Calculated properties

| compound | symmetry | case | experiment | theory | remark | result |
|---|---|---|---|---|---|---|
| orthorhombic Mo3CrC4 | Imm2 | - | - | DFT (PBEsol) | - | DOS near EF (about ±0.2 eV) 0.257 states/eV per atom |
| rhombohedral scandium sesquitelluride(0001) surface | R-3c | 13.2 Å thick film | - | HISS+SOC | - | calculated energy band gap 1.10 eV |
| tetragonal HfPd2Cu(100) surface | I4/mmm | 5.9 Å thick film | - | DFT (r2SCAN) | - | DOS near EF (about ±0.2 eV) 0.979 states/eV per atom |
| CaHfIr | P4/nmm | (100) surface, 9.0 Å film | - | DFT (r2SCAN) | - | calculated energy band gap 0.00 eV |
| Ti2Pd2InSb | Fdd2 | Cd substituting for In, 1 in 4 | - | r2SCAN+D3(BJ)-ATM | - | net μ_spin per cell 1 Bohr magnetons; highest spin magnetic moment among all atomic sites 0.247 Bohr magnetons |
| SrAuSi | P-6m2 | Ga substituting for Si, 1 in 8 | - | r2SCAN+SOC | - | DOS near EF (about ±0.4 eV) 0.495 states/eV per atom |
| trigonal TaWN | P31m | neutral V_N (site 2 of 2), 27 atoms per supercell | - | DFT (PBEsol) | - | DOS near EF (about ±0.4 eV) 0.531 states/eV per atom |
| Pt7NiSi8 | Pm | Fe substituting for Pt (site 7 of 7), 1 in 14 | - | DFT (r2SCAN) | - | substitution energy 0.80 eV |
| monoclinic In2AlP3 | Pm | neutral P_Al (site 2 of 2), 24-atom simulation cell, with respect to the elemental phases | - | TM | doubtful: it includes the strain energy of another functional's geometry | defect formation energy 2.94 eV |
| La2Pd5PtGa | Cm | - | - | DFT (r2SCAN) | - | E_form -0.90 eV atom⁻¹ |
| Cu3Au-type Mn3Sb(111) surface | - | 4.3 Å thick film | - | DFT (LDA) | - | DOS near EF (about ±0.2 eV) 1.193 states/eV per atom; spin polarization near EF -38.05 %; highest spin magnetic moment among all atomic sites 3.212 Bohr magnetons |
| monoclinic Na2LaSbTe2S2 | P2/m | - | - | HSEsol | - | me* 0.22 m_e |
| hexagonal CaPtGa | P-6m2 | - | - | DFT (r2SCAN) | - | length of lattice vector a 4.280 Å; unit-cell parameter c 4.072 Å |
| orthorhombic MgNiO2 | Pmmm | - | - | revPBE0 | - | calculated largest gap near EF 5.543 eV; calculated energy gap between occupied and unoccupied states 5.543 eV; highest spin magnetic moment among all atomic sites 1.702 Bohr magnetons |
| wolframite-type indium orthovanadate(001) surface | - | 4.9 Å thick film | - | DFT (PBEsol) | - | calculated minimum vertical band gap 2.624 eV |
| Zr2PdAl3 | P63/mmc | - | - | EAM (force field) | doubtful: it relaxed to a cell whose proportions differ from the given one's by over 8% | lowest zone-center optical phonon frequency (negative if imaginary) 55.08 cm-1 |
| HfGeO4 | P4/nbm | (100) surface, 7.6 Å film | - | hybrid DFT (HSE06) | - | calculated energy band gap 5.28 eV |
| tetragonal Zr5NbPt2 | P-4m2 | - | - | PET-OMAD-S (machine-learned potential) | - | transverse sound velocity vt of the polycrystalline aggregate 2.359 km s⁻¹; elastic Debye temperature θD 295.0 K |
| tetragonal magnesium dicarbide(100) surface | P42/mnm | 3.9 Å thick film | - | HISS | - | E_vac − E_CBM 2.83 eV |
| La3Al3Ga | Imm2 | - | - | SG4 | - | volume 26.4 Å³/atom |
| tetragonal TaRu2Pt | P4/mmm | neutral V_Ta, 32-atom simulation cell, with respect to the elemental phases | - | DFT (PBEsol) | - | defect formation energy 5.08 eV |
| tetragonal Pd4As | P-421c | - | - | DFT (PBEsol) | - | volume 15.1 Å³/atom |
| tetragonal Ti2ZnAl | P4/mmm | neutral V_Al, 32-atom simulation cell, with respect to the elemental phases | - | DFT (PBEsol) | - | defect formation energy 3.00 eV |
| rhombohedral Sc3S2(11-20) surface | R-3m | 7.1 Å thick film | - | DFT (LDA) | - | DOS near EF (about ±0.2 eV) 1.001 states/eV per atom |
| monoclinic AgSbTe | C2/m | - | - | DFT (LDA) | - | volume 25.8 Å³/atom |
| monoclinic Pb4SnS5 | C2/m | neutral Sn_Pb (site 1 of 2), 30 atoms per supercell | undoped Pb0.8Sn0.2S (alloy, Pnma): band gap 1.22 eV (295 K, diffuse reflectance) | hybrid DFT (HSE06) | - | calculated largest gap near EF 0.639 eV; calculated energy gap between occupied and unoccupied states 0.639 eV |
| tetragonal NaLiInGaS4 | I-4 | - | - | DFT (PBEsol) | - | reciprocal of the direction-averaged inverse hole effective mass 0.878 m_e; modulus of rigidity (Hill average) 13.01 GPa; Young's modulus E in the Hill approximation 35.19 GPa; stiffness matrix element C11 56.28 GPa; stiffness matrix element C12 28.74 GPa; stiffness matrix element C13 36.19 GPa |
| tetragonal MgSc2Pt2(100) surface | P4/mbm | 14.9 Å thick film | - | hybrid DFT (HSE06) | doubtful: it includes the strain energy of another functional's geometry | surface energy σ 1.56 J/m² |
| rhombohedral CdHgS2 | R3m | Al_Hg, 1-in-7 replacement | - | MACE-MPA-0 (machine-learned potential) | - | substitution energy -2.04 eV |
| monoclinic Zn3Al3As2PS3 | Cm | - | - | hybrid DFT (HSE06) | doubtful: it includes the strain energy of another functional's geometry | ZnAlAsS–ZnAlPS mixing energy (R3m endmembers as reference) 0.418 meV per atom |
| monoclinic Ga5PAs2Sb2 | Cm | - | - | DFT (r2SCAN) | - | calculated energy band gap 0.57 eV |
| LaY4Al2 | - | (11-20) film, about 8 Å thick (on the ordered crystal's own axes) | - | DFT (PBEsol) | - | DOS near EF (about ±0.2 eV) 1.295 states/eV per atom |